Simulation summary

MgZr₂Cu (P4mm)
functional: r2SCAN meta-GGA
volume: 19.9 Å³ per atom

Ca₂NiAuN (P4/mmm)
functional: HSE06 hybrid DFT
lowest optical phonon at the zone centre (negative if imaginary): 43.18 cm⁻¹

Nb3In (Pm-3n), +0.5% biaxial strain in the (110) plane
functional: r2SCAN+SOC
volume: 18.7 Å³ per atom
observed: unstrained Nb3In (Pm-3n): volume = 18.64 Å³/atom (diffraction)

Ga₆N₂P₂SbAs (P1)
functional: MACE-MPA-0 (machine-learned potential)
volume: 19.0 Å³ per atom

AlBN2 (R3m), +0.8% uniaxial strain along [0001]
functional: GGA-PBEsol
computed smallest direct gap: 3.796 eV

Li2AgAsS4 (I-42m), +3% biaxial strain in the (100) plane
functional: r2SCAN meta-GGA
energy relative to the unstrained cell: 4.676 meV/atom
mean in-plane stress, positive in tension: 1.190 GPa

MnTe₂ (P6₃/mmc)
functional: rVV10
remark: not the ground state
energy of formation: -0.08 eV per atom
observed: MnTe2 (Pa-3): formation enthalpy = -125.6 kJ/mol

Nb₈AlGaGe₂ (P422)
functional: PET-MAD-S 1.6 (machine-learned potential)
shear modulus (Hill average): 100.7 GPa
Young's modulus (Hill average): 249.9 GPa
elastic constant C11: 270.3 GPa
elastic constant C12: 102.0 GPa
elastic constant C13: 104.5 GPa
elastic constant C33: 284.9 GPa

ordered In₀.₆Ga₀.₄Bi (R3m)
functional: r2SCAN+SOC
computed band gap: 0.00 eV

MgLa₂ZrO₆ (R3̄)
functional: GGA-PBEsol
mean electron mass: 2.12 electron masses

InAl3N3P (Pm)
functional: GGA-PBEsol
remark: without LO-TO splitting
top optical phonon: 711 cm⁻¹

Zr₄PdAg (Cmmm)
functional: r2SCAN meta-GGA
lowest optical phonon at the zone centre (negative if imaginary): 23.57 cm⁻¹